compound, symmetry, case, functional, remark, result, experiment
zinc-blende gallium mononitride, -, -, r2SCAN+D3(BJ), doubtful: it includes the strain energy of another functional's geometry, energy relative to wurtzite 8.61 meV per atom, -
3R-tungsten(IV) sulfide, -, under +2.4% shear between [1-100] and [0001], PET-OMAD-S+D3(BJ) (machine-learned potential), -, ΔE vs. the undeformed cell 0.949 meV per atom; shear stress component 0.819 GPa, -
lead monotelluride, P6_3/mmc, "-4.5% biaxial strain parallel to (0001), zero out-of-plane strain", PBE, -, ΔE vs. the undeformed cell 38.43 meV per atom; mean biaxial stress (tension positive) -4.143 GPa, -
CaCuOS, Pmmm, -, PW91, -, average Fermi velocity 6.266 10⁵ m/s, -
Zr4NbN5, R-3m, -, SevenNet-l3i5 (machine-learned potential), -, C44 143.4 GPa; νH 0.304; longitudinal sound velocity vl (polycrystalline) 7.457 km s⁻¹; vt (polycrystal) 3.958 km s⁻¹; Debye temperature from elastic constants 574.9 K, -
YLuTa2O8, C2, uniaxial strain ∥ [010]: +3%, WC, -, calculated minimum direct energy gap 4.162 eV, -
LiCo6B4, P-6m2, -, PBEsol, -, total magnetic moment per atom 0.00 μ_B/atom, -
MgCd2S3, Cmc2_1, -, HSEsol, -, calculated minimum direct energy gap 2.741 eV, -
SiSe2, Ibam, -3.6% uniaxial strain along [001], HSE03, -, calculated minimum direct energy gap 2.454 eV, -
zinc aluminate, Pnma, -, MACE-MPA-0 (machine-learned potential), without LO-TO splitting, highest Γ-point phonon frequency 738 cm-1, "ZnAl2O4 (Fd-3m): highest zone-centre phonon = 758 cm⁻¹ (single crystal, Raman)"
Pb3C2Ge, P3m1, -, r²SCAN, -, mean atomic volume 23.0 Å³ per atom, -
hexagonal Ni2In, -, -, PBE, -, mean atomic volume 14.2 Å³ per atom, volume = 13.56 Å³/atom (diffraction)
GST-124, -, sheet, r²SCAN, doubtful, CBM depth below vacuum 4.82 eV, -
InAl2P2As, P3m1, -, LDA, -, C13 41.80 GPa; C33 152.8 GPa; C44 34.79 GPa; νH 0.277; empirically estimated Vickers hardness 6.085 GPa; longitudinal sound velocity vl (polycrystalline) 5.874 km s⁻¹, -
CoAl, P213, +4.5% biaxial strain in the (111) plane, PET-MAD-S 1.6 (machine-learned potential), -, mean atomic volume 12.5 Å³ per atom, -
SnWO5, Cc, -, PBEsol, -, mean atomic volume 12.0 Å³ per atom, -